{"formula": "Sc3RhCo2", "sg": "I4/mmm", "case": "at 3 GPa", "xc": "DFT-r2SCAN", "average DOS within approximately ±0.4 eV of the Fermi level [states/eV per atom]": 0.419, "spin polarization P close to the Fermi level [%]": 7.75, "maximum local spin moment [μ_B]": 1.174}
{"formula": "Ti5Ni3Pd3Al", "sg": "Imm2", "case": "at 12 GPa", "xc": "DFT-r2SCAN", "average DOS within approximately ±0.4 eV of the Fermi level [states/eV per atom]": 0.981}
{"formula": "In2 Ru1", "sg": "I4/mcm", "case": "same cell size and shape as RuSn₂", "xc": "r2SCAN+SOC", "average DOS within approximately ±0.4 eV of the Fermi level [states/eV per atom]": 0.513}
{"formula": "B1 C2 Mo2 Sc2", "sg": "P1", "xc": "HSE03", "average DOS within approximately ±0.4 eV of the Fermi level [states/eV per atom]": 0.382}
{"formula": "C₈H₆N₂O₂Te₄", "sg": "P1̄", "xc": "rVV10", "average DOS within approximately ±0.4 eV of the Fermi level [states/eV per atom]": 0.106, "shear modulus (VRH average) [GPa]": 7.27, "Hill-averaged Young's modulus [GPa]": 18.65, "Poisson's ratio (Hill)": 0.282}
{"formula": "Pd1 Pt3 Si4", "sg": "Cm", "xc": "DFT (LDA)", "average DOS within approximately ±0.4 eV of the Fermi level [states/eV per atom]": 0.254}
{"formula": "Au1 Sb2 U1", "sg": "P4/nmm", "xc": "DFT-HSE06", "average DOS within approximately ±0.4 eV of the Fermi level [states/eV per atom]": 0.455, "maximum local spin moment [μ_B]": 2.255}
{"formula": "LTO lanthanum copper oxide", "xc": "WC", "average DOS within approximately ±0.4 eV of the Fermi level [states/eV per atom]": 0.166}
{"formula": "Ir1 Si1 U1", "sg": "Pnma", "case": "under biaxial strain of +1.5% in the (001) plane", "xc": "DFT-PBEsol", "average DOS within approximately ±0.4 eV of the Fermi level [states/eV per atom]": 1.741, "spin polarization P close to the Fermi level [%]": 42.16, "maximum local spin moment [μ_B]": 0.994, "strain energy [meV atom⁻¹]": 4.473, "average in-plane stress (tensile positive) [GPa]": 2.684}
{"formula": "Mo3 Se8 Zr1", "sg": "R3̄m", "xc": "DFT-HSE06", "average DOS within approximately ±0.4 eV of the Fermi level [states/eV per atom]": 0.402}
{"formula": "Mo2NbVSe8", "sg": "Pmm2", "xc": "r2SCAN+D3(BJ)", "average DOS within approximately ±0.4 eV of the Fermi level [states/eV per atom]": 0.400, "spin polarization P close to the Fermi level [%]": -20.81, "maximum local spin moment [μ_B]": 0.904}
{"formula": "Ti5Ru6", "sg": "Immm", "case": "-2% biaxial strain in the (100) plane", "xc": "DFT-r2SCAN", "average DOS within approximately ±0.4 eV of the Fermi level [states/eV per atom]": 0.649, "strain energy [meV atom⁻¹]": 13.52, "average in-plane stress (tensile positive) [GPa]": -6.969}
{"formula": "Ir1 Li1 Mn1 O6", "sg": "P312", "xc": "v2-sregTM", "remark": "doubtful", "average DOS within approximately ±0.4 eV of the Fermi level [states/eV per atom]": 0.449, "spin polarization P close to the Fermi level [%]": -24.30, "maximum local spin moment [μ_B]": 2.418}
{"formula": "CaCoIn", "sg": "Pnma", "case": "at 1 GPa", "xc": "DFT-PBEsol", "average DOS within approximately ±0.4 eV of the Fermi level [states/eV per atom]": 0.979}
{"formula": "Ag2 Sb4 Sr3 Zn2", "sg": "P3̄m1", "case": "[11̄00], [0001] shear strain component = +6.75%", "xc": "DFT-r2SCAN", "average DOS within approximately ±0.4 eV of the Fermi level [states/eV per atom]": 0.067, "strain energy [meV atom⁻¹]": 7.448, "shear stress τ [GPa]": 1.287}
{"formula": "Bi3 Pd8 Sb1 Sr4", "sg": "Fmm2", "case": "under biaxial strain of -3% in the (010) plane", "xc": "r2SCAN+SOC", "average DOS within approximately ±0.4 eV of the Fermi level [states/eV per atom]": 0.451}
{"formula": "Co3Ga2SnGe", "sg": "C2/c", "case": "spins ferromagnetic", "xc": "DFT-r2SCAN", "average DOS within approximately ±0.4 eV of the Fermi level [states/eV per atom]": 0.429, "spin polarization P close to the Fermi level [%]": -8.90, "maximum local spin moment [μ_B]": 0.894}
{"formula": "NbMoWPt2Si6", "sg": "P1", "case": "P1 order with 100% unlike pairs", "xc": "r2SCAN+SOC", "remark": "doubtful: the average over energy may be far from the value at the Fermi level itself, and can even change the other way", "average DOS within approximately ±0.4 eV of the Fermi level [states/eV per atom]": 0.437}
{"formula": "dinickel silicide (Ni₂Si)", "sg": "Pnma", "case": "uniaxial [010] strain of +1%", "xc": "DFT-PBEsol", "average DOS within approximately ±0.4 eV of the Fermi level [states/eV per atom]": 0.422, "strain energy [meV atom⁻¹]": 0.829, "tension-positive uniaxial stress [GPa]": 2.456}
{"formula": "orthorhombic dichromium boride", "case": "uniaxial [100] strain of +4.5%", "xc": "MN12-L", "remark": "doubtful: the average over energy may be far from the value at the Fermi level itself, and can even change the other way", "average DOS within approximately ±0.4 eV of the Fermi level [states/eV per atom]": 0.718}
{"formula": "N2 Sn3 Zn1", "sg": "P6₃/mmc", "xc": "OFR2", "average DOS within approximately ±0.4 eV of the Fermi level [states/eV per atom]": 0.280}
{"formula": "pyrochlore Lu2V2O7", "sg": "Fd-3m", "case": "spins alternating (001) planes", "xc": "vdW-DF", "average DOS within approximately ±0.4 eV of the Fermi level [states/eV per atom]": 0.470, "maximum local spin moment [μ_B]": 0.891, "observed": "Lu2V2O7 (Fd-3m): ordered moment 0.97 μB (powder, for V, 5 K, SQUID saturation moment per V)"}
{"formula": "NbMn2Ga", "sg": "Fm-3m", "case": "spins ferromagnetic", "xc": "MVS", "average DOS within approximately ±0.4 eV of the Fermi level [states/eV per atom]": 0.599, "spin polarization P close to the Fermi level [%]": 5.65, "maximum local spin moment [μ_B]": 3.064}
{"formula": "Au1 Cu8 Pd5", "sg": "Amm2", "case": "under 2.5 GPa", "xc": "optB88-vdW", "average DOS within approximately ±0.4 eV of the Fermi level [states/eV per atom]": 0.405}